First-principles data

| Compound | Symmetry | Case | Functional | Remark | Result | experimental value |
|---|---|---|---|---|---|---|
| K2TeBr6 | P4/mnc | - | r2SCAN meta-GGA | - | average volume per atom 34.3 Å3/atom | K2TeBr6 (Fm-3m): volume = 34.47 Å³/atom (diffraction) |
| Sn2Ge2SSe2Te | Pm | at 1.5 GPa | rev-vdW-DF2 | doubtful: the gap is so narrow that the bands may be inverted | mh* (harmonic average over directions) 0.426 m_e | - |
| CaTaNbO6 | F-43m | - | MACE-MPA-0+D3(BJ) (machine-learned potential) | without LO-TO splitting | highest Γ-point phonon frequency 963 cm-1 | - |
| GeSi2N4 | P2_1/m, no. 11 | -1.2% biaxial strain parallel to (001) | PET-MAD-S 1.6 (machine-learned potential) | - | elastic strain energy 4.146 meV atom⁻¹; average in-plane stress (σxx + σyy)/2 (tensile > 0) -5.198 GPa | - |
| NiPtRu2 | P-6m2, no. 187 | - | DFT-LDA | - | DOS near EF (about ±0.2 eV) 1.203 states/eV per atom | - |
| PrNa2Te2F | Cmmm, no. 65 | cell parameters taken from Na2ScTe2F | DFT (PBE) | - | avg. NN distance rNN 2.645 Å; Pr-site bond length averaged over the 2 nearest neighbours 2.191 Å | - |
| AuBaTeF | P4/nmm, no. 129 | - | DFT-LDA | - | calculated minimum vertical band gap 0.571 eV | - |
| SnGeSi2O8 | Immm | -1% uniaxial strain along [100] | PBE+D3 | - | calculated bandgap energy 2.68 eV | - |
| WTi3Ge3Si5 | P2, no. 3 | - | PET-OMAD-S (machine-learned potential) | - | average volume per atom 14.2 Å3/atom | - |
| matlockite-type SrFBr | - | - | GW (G0W0@PBE) | - | calculated bandgap energy 7.69 eV | - |
| rutile SnO2 | - | - | PBEsol+D3(BJ) | - | calculated bandgap energy 0.44 eV | band gap = 3.6 eV (n-type) |
| NbZrHfN3 | Imm2, no. 44 | +1.5% biaxial strain parallel to (100) | DFT (PBE) | - | DOS near EF (about ±0.2 eV) 0.355 states/eV per atom; elastic strain energy 8.060 meV atom⁻¹; average in-plane stress (σxx + σyy)/2 (tensile > 0) 7.349 GPa | - |